According to r2SCAN+rVV10, Zr3S4Te2 [P-3m1] (+0.5% biaxial strain in the (0001) plane) has a lowest optical-branch frequency at the BZ center (negative for an imaginary mode) of 19.37 1/cm.
According to PBEsol+D4, NiAs-type magnesium selenide has a mean atomic volume of 19.9 Å3/atom.
According to r2SCAN+rVV10, ordered MgMnS1.5Se0.5 [R3m] (remark: not the ground state) has a mean atomic volume of 23.0 Å3/atom.
At the GGA-PBEsol level, Hf3Fe2Ni [P4/mmm] (+2% uniaxial strain along [100]) shows a mean atomic volume of 15.2 Å3/atom.
At the r²SCAN level, ordered CrIn0.5Ga0.5O3 [Pm] shows an incompressibility of 179 GPa.
At the GGA-PBEsol level, CdSnZn2Te4 [I-4] (+0.75% uniaxial strain along [001]) shows an elastic strain energy of 0.098 meV atom⁻¹ and a uniaxial stress (tension positive) of 0.127 GPa.
According to HSE12, lutetium cobalt carbide (LuCoC2) [Amm2] (+0.75% shear strain between [001] and [010]) has a lowest optical-branch frequency at the BZ center (negative for an imaginary mode) of 158.8 1/cm.
At the DFT-LDA level, copper indium antimonide (CuInSb) [P3m1] shows a DOS near EF (about ±0.2 eV) of 0.430 states/eV per atom and a mean Fermi velocity ⟨vF⟩ of 10.24 10⁵ m/s.
At the r2SCAN+D3(BJ) level, ZrPt2S3Se3 [P3m1] (at 2 GPa) shows a calculated band gap of 0.00 eV.
According to Stillinger-Weber (force field), cadmium mercury zinc telluride (Cd3HgZn2Te6) [Cm] (+1% biaxial strain in the (100) plane) (remark: without LO-TO splitting) has a highest phonon wavenumber at q = 0 (without LO–TO splitting) of 259 1/cm.
At the optB86b-vdW level, ordered PbSnSe0.5STe0.5 [Pmmm] shows a mean atomic volume of 28.1 Å3/atom.
At the DFT-LDA level, ZnHg6S2Se5 [R3m] (remark: doubtful: it includes the strain energy of another functional's geometry) shows a formation energy of -0.25 eV per atom.
According to GGA-PBEsol, ordered Mg0.2Zn0.8Se0.6Te0.4 [Cm] (+2% biaxial strain in the (001) plane, other dimensions held) (remark: without LO-TO splitting) has a highest phonon wavenumber at q = 0 (without LO–TO splitting) of 274 1/cm.
At the r²SCAN level, the Ba-Pd-Cd-Ga compound BaPdCdGa [R3m] (+2% uniaxial strain along [0001], other dimensions held) shows a DOS near EF (about ±0.2 eV) of 0.575 states/eV per atom, a mean Fermi velocity ⟨vF⟩ of 5.151 10⁵ m/s, an elastic strain energy of 1.685 meV atom⁻¹ and a uniaxial stress (tension positive) of 1.059 GPa.
According to BEEF-vdW, the Sc-Pt-Cu-In compound ScPtCuIn [F-43m] (on the lattice of ScPtPdIn) has a lowest optical-branch frequency at the BZ center (negative for an imaginary mode) of 73.72 1/cm.
According to GGA-PBEsol, Ni4MgSb [C2/m] (on the lattice of Ni4ZnSb) has a lowest optical-branch frequency at the BZ center (negative for an imaginary mode) of 30.92 1/cm.
According to PET-OMat-S (machine-learned potential), NiCu7 [Fm-3m] has a modulus of rigidity (Hill average) of 55.61 GPa, an E_VRH of 148.7 GPa, a single-crystal elastic constant C11 of 190.4 GPa, a single-crystal elastic constant C12 of 133.0 GPa, a single-crystal elastic constant C44 of 86.48 GPa and a Poisson's ratio (Hill) of 0.337.
According to OFR2, LaAuSn [F-43m] has a formation energy of -0.93 eV per atom.
At the optB88-vdW level, AgAu2Cu2 [C2/m] (remark: doubtful: it includes the strain energy of another functional's geometry) shows a mixing enthalpy with respect to C2/m Au3Cu2 and C2/m Ag3Cu2 of -26.39 meV atom⁻¹.
According to HSE, perovskite strontium ferrate(IV) (remark: without LO-TO splitting) has a highest phonon wavenumber at q = 0 (without LO–TO splitting) of 534 1/cm. In the lab, it shows a highest zone-centre phonon of 559 cm⁻¹ (cubic perovskite, 300 K, far-infrared ellipsometry).
According to optB88-vdW, the Mn-Zn-Ga compound MnZnGa [P4/nmm] has a magnetization M of 0.84 μ_B/atom.
According to DD-PBE0, Y2Sc3In2N7 [R3m] (-4.5% biaxial strain in the (0001) plane, other dimensions held) has a calculated minimum direct band gap of 1.659 eV.
According to GGA-PBEsol, bismuth orthophosphate [Cmcm] (at 8 GPa) (remark: without LO-TO splitting) has a highest phonon wavenumber at q = 0 (without LO–TO splitting) of 1070 1/cm. When BiPO4 (P21/c) at ambient pressure is measured, the highest zone-centre phonon is 1076 cm⁻¹ (FTIR of powder).
At the EAM (force field) level, MoPdNi4 [F-43m] shows a mean atomic volume of 12.7 Å3/atom.
At the GGA-PBEsol level, ordered Rb2S0.5Se0.5 [P4/mmm] shows a lowest optical-branch frequency at the BZ center (negative for an imaginary mode) of 48.10 1/cm, an orientationally averaged electronic relative permittivity εr,∞ of 3.342, an orientationally averaged refractive index in the long-wavelength limit of 1.828 and an extraordinary minus ordinary refractive index of 0.001.
At the optB88-vdW level, MgCu2SiSe4 [Pmn21] (+4.5% shear strain between [010] and [100]) shows an elastic strain energy of 2.764 meV atom⁻¹ and a tangential stress of 0.848 GPa.
At the r²SCAN level, SrSeF6 [C2/m] shows a lowest optical-branch frequency at the BZ center (negative for an imaginary mode) of -26.73 1/cm, an orientationally averaged electronic relative permittivity εr,∞ of 2.208 and an orientationally averaged refractive index in the long-wavelength limit of 1.486.
At the GGA-PBEsol level, Ca2Zn3Se3TeS [Cm] shows a polycrystalline transverse sound velocity of 1.942 km/s and a Debye temperature from elastic wave velocities of 222.2 K.
At the HSE level, Rb2Ca2SbBi [P4mm] shows a calculated minimum direct band gap of 1.831 eV, a modulus of rigidity (Hill average) of 9.81 GPa, an E_VRH of 24.92 GPa, a single-crystal elastic constant C11 of 38.08 GPa, a single-crystal elastic constant C12 of 4.14 GPa and a single-crystal elastic constant C13 of 12.44 GPa.
At the r²SCAN level, Ba2Sn3O8 [C2/m] (-0.75% biaxial strain in the (001) plane) shows an elastic strain energy of 0.764 meV atom⁻¹ and an average in-plane normal stress (+ tensile, − compressive) of -1.011 GPa.
According to GGA-PBEsol, rubidium chromium sulfide (RbCrS2) [R3m] (+1% biaxial strain in the (10-10) plane) (remark: without LO-TO splitting) has a highest phonon wavenumber at q = 0 (without LO–TO splitting) of 312 1/cm.
According to r2SCAN+rVV10, the Co-Ni-Cu compound CoNi2Cu [R-3m] has a DOS near EF (about ±0.2 eV) of 0.849 states/eV per atom, a mean Fermi velocity ⟨vF⟩ of 3.977 10⁵ m/s, an electron spin polarization in an energy window around EF of -66.06 % and a maximum site-projected spin moment of 1.986 μ_B.